DFT results

Within PBEsol, Y₂ZnIn in P4/mmm (ε_[001] = -1.2%, uniaxial) is found to have an atomic volume of 24 Å3/atom.
B2 MnPd in Pm-3m (-1% biaxial strain in the (110) plane) was studied in r2SCAN (remark: not the ground state), where its atomic volume equals 15 Å3/atom. Experimentally, unstrained MnPd (Pm-3m) has a volume of 15.63 Å³/atom (diffraction).
Nb3Se2Te4 in P3m1 (at 2 GPa) was studied in LDA, where its atomic volume equals 23 Å3/atom.
Within PET-MAD-S 1.6 (machine-learned potential), ScGaF₆ in R3̄ is found to have an atomic volume of 13 Å3/atom.
Within r2SCAN+SOC, Y₃LiAl₃Ge₂ in P6̄2m is found to have an atomic volume of 20 Å3/atom.
Within r2SCAN+D3(BJ), CdTe in Pmmn is found to have an atomic volume of 34 Å3/atom. As measured, CdTe (F-43m) has a volume of 34.01 Å³/atom (diffraction).
AuAgSn₄ in P4/mmm was studied in WC, where its atomic volume equals 25 Å3/atom.
SrCaBr2 in R-3m was studied in HSE06, where its atomic volume equals 44 Å3/atom.
Within optPBE-vdW, CaAuAs in Cmcm is found to have an atomic volume of 23 Å3/atom.
Within rev-vdW-DF2, Hf2SSe2Te in P3m1 is found to have an atomic volume of 26 Å3/atom.
Within PBEsol, GaAlAs2 in Pmn21 is found to have an atomic volume of 23 Å3/atom.
Zr₃ZnIn₂ in P4/mmm was studied in BEEF-vdW, where its atomic volume equals 21 Å3/atom.